compound; space group; system; theory; remark; result; measured
monoclinic Pt2 S3 Se1; C2/m; two-dimensional crystal, layer number N = 1; rev-vdW-DF2; doubtful; hole effective mass (harmonic mean over directions) 0.728 m_0; -
YH2Cl; P6/mmm; -; DFT (r2SCAN); doubtful; hole effective mass (harmonic mean over directions) 0.125 m_0; -
Ba2BiI; R-3m; -; r²SCAN+D4+SOC; -; hole effective mass (harmonic mean over directions) 0.455 m_0; -
Sc2O2ClBr; Pmm2; -; r²SCAN+D3(BJ)-ATM; doubtful; hole effective mass (harmonic mean over directions) 1.724 m_0; -
monoclinic K4 Pd2 Se3 Te1; Cm; -; SCAN+rVV10; doubtful; hole effective mass (harmonic mean over directions) 1.486 m_0; -
orthorhombic Cd1 Te4 Zn3; Pmm2; -; hybrid DFT (HSE06); -; hole effective mass (harmonic mean over directions) 0.236 m_0; -
monoclinic Br4 Cl2 Re1 Tl2; C2/m; -; DFT (PBEsol); "not the ground state; doubtful"; hole effective mass (harmonic mean over directions) 1.749 m_0; -
tetragonal Br1 Cl2 Cs1 Pb1; P4/mbm; -; DFT (r2SCAN); -; hole effective mass (harmonic mean over directions) 0.272 m_0; -
orthorhombic P2 Zn1; Pna2₁; -; hybrid DFT (HSE06); doubtful; hole effective mass (harmonic mean over directions) 0.412 m_0; P2 Zn1 (P21/c): hole mass 4.27 m_e (along a, exciton reflectivity and transmission spectra)
monoclinic As2 In2 O1 Rb2; C2/m; -; vdW-DF3-opt2; doubtful; hole effective mass (harmonic mean over directions) 0.353 m_0; -
CuInSe2; I-42m; -; DFT (r2SCAN); -; "hole effective mass (harmonic mean over directions) 2.635 m_0; Voigt–Reuss–Hill shear modulus 10.79 GPa; aggregate Young's modulus Y (VRH) 28.11 GPa; C11 37.60 GPa; C12 29.09 GPa; C13 13.22 GPa"; "CuInSe2 (I-42d): shear modulus 21.81 GPa (polycrystal, 295 K, from pulse-echo speeds of sound); CuInSe2 (chalcopyrite, I-42d): hole mass 0.73 m_e, Young's modulus 68.8 GPa (ultrasound)"
BaSrIn4O8; Pm; -; DFT (r2SCAN); -; "hole effective mass (harmonic mean over directions) 1.482 m_0; 50th-percentile optical transition energy 8.730 eV; mixing energy relative to BaIn₂O₄ and SrIn₂O₄ in the P21/m structure 6.190 meV per atom"; -
rhombohedral Se2 Zr1; R3̄m; two-dimensional crystal, 2 ML; r²SCAN+D3(BJ)-ATM; -; hole effective mass (harmonic mean over directions) 0.203 m_0; -
tetragonal Ga1 In1 Na2 Se4; I4̄; -; DFT (r2SCAN); -; hole effective mass (harmonic mean over directions) 0.557 m_0; -
trigonal C1 F2 N2 Sr2; P3̄m1; -; DFT (PBEsol); doubtful; hole effective mass (harmonic mean over directions) 6.093 m_0; -
monoclinic Ag1 Ca1 La1 Se3; P2₁/m; -; DFT (r2SCAN); doubtful; hole effective mass (harmonic mean over directions) 0.907 m_0; -
orthorhombic F1 Nb1 O7 Sb1 Ta1; Amm2; -; hybrid DFT (HSE06); doubtful; hole effective mass (harmonic mean over directions) 2.057 m_0; -
BaSbSe2F; P21/c; sheet, 1 layer; EV93; doubtful; hole effective mass (harmonic mean over directions) 0.963 m_0; -
tetragonal Ba2 Mn1 O1 S5 U1; I4mm; -; DFT (PBEsol); doubtful: the gap is so narrow that the bands may be inverted; hole effective mass (harmonic mean over directions) 1.911 m_0; -
MgTe; Fm-3m; -; DFT (PBEsol); doubtful; hole effective mass (harmonic mean over directions) 0.428 m_0; -
monoclinic In1 S3 Sc1; P2₁/m; two-dimensional crystal, layer number N = 1; r²SCAN+rVV10; -; hole effective mass (harmonic mean over directions) 0.457 m_0; -
tetragonal Cl4 Cs2 F2 Ge1; I4/mmm; -; DFT (LDA); doubtful; hole effective mass (harmonic mean over directions) 1.823 m_0; -
SrO3; Aea2; -; DFT (LDA); -; hole effective mass (harmonic mean over directions) 2.040 m_0; -
Zn5SeTe4; I-4m2; -; DFT (r2SCAN); -; hole effective mass (harmonic mean over directions) 0.251 m_0; -